Volume: theory against experiment

Fe3O4 (F-43m)
- calculated, PET-OMat-S (machine-learned potential): 11.23 Å³/atom
- calculated, GGA-PBEsol: 10.29 Å³/atom
- calculated, GGA-PBE: 10.83 Å³/atom
- calculated, r²SCAN: 10.59 Å³/atom
- lab: 10.56 Å³/atom (diffraction)

cubic SiAs2
- calculated, LAK: 19.03 Å³/atom
- calculated, DFT-LDA: 17.87 Å³/atom
- calculated, MS2: 17.72 Å³/atom
- calculated, HSE06+D3: 17.36 Å³/atom
- calculated, GGA-PBE: 18.94 Å³/atom
- calculated, HSE: 18.19 Å³/atom
- calculated, r²SCAN-L: 18.76 Å³/atom
- calculated, vdW-DF-cx: 18.4 Å³/atom
- lab: 18.21 Å³/atom (diffraction)

CaReO4Cl·2H2O (Cmcm)
- calculated, r²SCAN: 12.77 Å³/atom
- lab: 12.69 Å³/atom (85 K, diffraction)

CsAlMo2O8 (P-3m1)
- calculated, HSE: 18.65 Å³/atom
- calculated, GGA-PBEsol: 17.92 Å³/atom
- calculated, SevenNet-l3i5 (machine-learned potential): 19.55 Å³/atom
- calculated, PET-MAD-S 1.6 (machine-learned potential): 18.04 Å³/atom
- calculated, mBEEF: 18.64 Å³/atom
- calculated, GGA-PBE: 19.25 Å³/atom
- calculated, r²SCAN: 18.13 Å³/atom
- calculated, r²SCAN+U: 18.14 Å³/atom
- lab: 17.87 Å³/atom (diffraction)

C22H12N4 (P-1)
- calculated, r²SCAN+rVV10: 10.33 Å³/atom
- lab: 10.80 Å³/atom (100 K, diffraction)

LaSb5O12 (R-3m)
- calculated, PET-OMat-S (machine-learned potential): 14.65 Å³/atom
- calculated, MACE-MPA-0 (machine-learned potential): 14.64 Å³/atom
- calculated, revPBE: 15.49 Å³/atom
- calculated, r²SCAN: 14.17 Å³/atom
- calculated, PW91: 14.67 Å³/atom
- calculated, CHGNet 0.3.0+D3(BJ) (machine-learned potential): 14.01 Å³/atom
- calculated, GGA-PBEsol: 14.18 Å³/atom
- lab: 13.96 Å³/atom (293 K, diffraction)

KCuC2 (P42/mmc)
- calculated, MS-PBEl: 24.51 Å³/atom
- calculated, GGA-PBEsol: 22.23 Å³/atom
- calculated, PET-OMat-S (machine-learned potential): 23.4 Å³/atom
- calculated, HSE: 23.63 Å³/atom
- calculated, r²SCAN: 22.51 Å³/atom
- calculated, r²SCAN+D4: 22.06 Å³/atom
- calculated, optB88-vdW: 22.7 Å³/atom
- lab: 22.92 Å³/atom (diffraction)

Heusler ScNi2Ga
- calculated, DFT-LDA: 12.76 Å³/atom
- calculated, PET-OMat-S (machine-learned potential): 13.81 Å³/atom
- calculated, r²SCAN+rVV10: 13.28 Å³/atom
- calculated, PET-OMAD-S (machine-learned potential): 13.23 Å³/atom
- calculated, GGA-PBEsol: 13.22 Å³/atom
- calculated, GGA-PBE: 13.84 Å³/atom
- calculated, r²SCAN: 13.41 Å³/atom
- lab: 13.67 Å³/atom (diffraction)

YCu2 (Imma)
- calculated, r²SCAN+D3: 17.24 Å³/atom
- calculated, GGA-PBE: 18.06 Å³/atom
- calculated, r²SCAN: 17.65 Å³/atom
- calculated, GGA-PBEsol: 17.14 Å³/atom
- calculated, HSE: 18.19 Å³/atom
- calculated, PBE0: 18.2 Å³/atom
- calculated, MACE-MPA-0 (machine-learned potential): 18.21 Å³/atom
- calculated, DFT-LDA: 16.49 Å³/atom
- lab: 18.07 Å³/atom (diffraction)

C8H12I2 (C2/c)
- calculated, r²SCAN+rVV10: 11.56 Å³/atom
- lab: 12.20 Å³/atom (143 K, diffraction)

hexagonal K3Sb
- calculated, r²SCAN: 43.01 Å³/atom
- calculated, DFT-LDA: 39.03 Å³/atom
- calculated, HSE: 43.32 Å³/atom
- calculated, PET-MAD-S 1.6 (machine-learned potential): 43.24 Å³/atom
- calculated, PET-OMAD-S+D3(BJ) (machine-learned potential): 38.38 Å³/atom
- calculated, optB86b-vdW: 41.78 Å³/atom
- calculated, GGA-PBE: 43.79 Å³/atom
- calculated, GGA-PBEsol: 41.93 Å³/atom
- lab: 42.02 Å³/atom (diffraction)

TiFeSi (Ima2)
- calculated, BEEF-vdW: 12.98 Å³/atom
- calculated, GGA-PBE: 12.95 Å³/atom
- lab: 13.23 Å³/atom (diffraction)